{"formula": "TaSi3C2Ge2", "sg": "P3m1", "case": "at 12 GPa", "xc": "PBE", "cell volume per atom [Å^3/atom]": 13.8}
{"formula": "Ta3NbC4", "sg": "C2/m", "case": "+0.5% uniaxial strain along [001]", "xc": "PET-OMat-S (machine-learned potential)", "cell volume per atom [Å^3/atom]": 11.3}
{"formula": "Si", "case": "at 3 GPa", "xc": "PBE", "cell volume per atom [Å^3/atom]": 19.8, "measured": "Si (Fd-3m) at ambient pressure: volume 20.02 Å³/atom (298 K, diffraction)"}
{"formula": "TaMoS2Te2", "sg": "P-6m2", "case": "+0.8% uniaxial strain along [0001]", "xc": "LDA", "cell volume per atom [Å^3/atom]": 20.4}
{"formula": "W3MoGe2Si6", "sg": "C2/m", "case": "-3% biaxial strain in the (100) plane", "xc": "PBE", "cell volume per atom [Å^3/atom]": 13.4}
{"formula": "ZnZrO3", "sg": "R3c", "xc": "PBEsol", "cell volume per atom [Å^3/atom]": 11.6}
{"formula": "CdTe", "sg": "P6_3/mmc", "xc": "PBEsol", "cell volume per atom [Å^3/atom]": 27.3, "measured": "CdTe (F-43m): volume 34.01 Å³/atom (diffraction)"}
{"formula": "SrSc2PbO6", "sg": "P4/mmm", "case": "at 3 GPa", "xc": "PW91", "cell volume per atom [Å^3/atom]": 13.9}
{"formula": "beta-Fe2PO5", "xc": "PBEsol", "cell volume per atom [Å^3/atom]": 11.1, "measured": "volume 11.13 Å³/atom (17 K, diffraction)"}
{"formula": "orthorhombic CaBr2", "case": "-0.5% uniaxial strain along [010]", "xc": "PBEsol", "cell volume per atom [Å^3/atom]": 31.9, "measured": "unstrained CaBr2 (Pnnm): volume 32.74 Å³/atom (diffraction)"}
{"formula": "MoGeHf", "sg": "I4mm", "xc": "PBE", "cell volume per atom [Å^3/atom]": 17.5}
{"formula": "VMo7N8", "sg": "P3m1", "xc": "PBEsol", "cell volume per atom [Å^3/atom]": 9.7}